| crystal | space group | case | functional | remark | result | measured |
|---|---|---|---|---|---|---|
| Hf1 Mo2 O8 Ti1 | P2/m | - | WC | doubtful: it includes the strain energy of another functional's geometry | E_form -2.5 eV atom⁻¹ | - |
| ZrMo2O8 | P-3m1 | at 4.5 GPa | rev-vdW-DF2 | - | V/N 13 Å^3/atom | ZrMo2O8 (C2/c) at ambient pressure: volume = 13.00 Å³/atom (diffraction) |
| Cu2 Ga1 Pt1 Sc4 | R-3m | - | DFT (PBEsol) | - | V/N 17 Å^3/atom | - |
| C10H34N4Rb2O22P4 | P-1 | - | r2SCAN meta-GGA | - | calculated minimum direct band gap 4.683 eV | - |
| Ag2ZnSiSSe3 | Cm | Cm order with 50% unlike pairs | PET-OMAD-S (machine-learned potential) | - | E − E(Cm order, 67% unlike pairs) -18.12 meV atom⁻¹ | - |
| Mg1 Pt2 Si2 | Cmcm | - | r2SCAN meta-GGA | - | DOS within ~0.4 eV of EF 0.239 states/eV per atom | - |
| Pt1 Sn4 | Ccce | uniaxially strained by +0.5% along [100] | HSE06 hybrid DFT | - | DOS within ~0.2 eV of EF 0.235 states/eV per atom; E_strained − E_unstrained 0.221 meV atom⁻¹; tension-positive uniaxial stress 0.619 GPa | - |
| Al5 Mn2 Sc1 | I4/mmm | - | PBEsol+DMFT | - | largest persistent d-electron local moment in the paramagnet 2.614 μ_B; max. instantaneous d moment 3.007 μ_B | - |